First-principles data

[HSE06@PBE] InGaN2 [Pmc21], (010) surface, 5.9 Å film: theoretical lowest direct band-gap energy E_dir = 1.736 eV; vs lab value: In0.5Ga0.5N (alloy, wurtzite, P63mc): band gap 1.75 eV (film, 295 K, optical absorption)
[PBE] wurtzite CdO [P63mc], (10-10) surface, 12.4 Å film: electron affinity (EA) = 5.2 eV
[r²SCAN+D3(BJ)] MgTe [F-43m]: theoretical energy gap = 3.0 eV; vs lab value: band gap 3.5 eV (quoted in the Experimental column of Table 1)
[PBE] ordered Ge1.5Si1.5N4 [R3], C-on-N substitution (C_N) (next to 3 Ge), on 1 of 16 sublattice sites (remark: doubtful: it includes the strain energy of another functional's geometry): substitution energy = 2.3 eV
[LDA] SnSiGe4N8 [Pm]: formation energy from the elements = -0.5 eV per atom
[LDA] VPtSSe3 [Pm], sheet, 2 layers: density of electronic states g(E) within roughly 0.2 eV on either side of the Fermi level = 0.500 states/eV per atom, spin polarization ratio near the Fermi energy = 49.45 %, largest on-site spin moment = 0.848 Bohr magnetons
[PBE] GaIn2Sc3N6 [C2/m]: orientationally averaged effective hole mass (harmonic average) = 0.621 m₀, G_VRH = 114.4 GPa, aggregate Young's modulus Y (VRH) = 283.3 GPa, highest Γ-point phonon frequency of the simulation cell = 571.6 1/cm
[PBEsol] Fe2SrAs2 (101) [I4/mmm], film 3.7 angstroms in thickness (remark: doubtful): valence band maximum below the vacuum level = 4.5 eV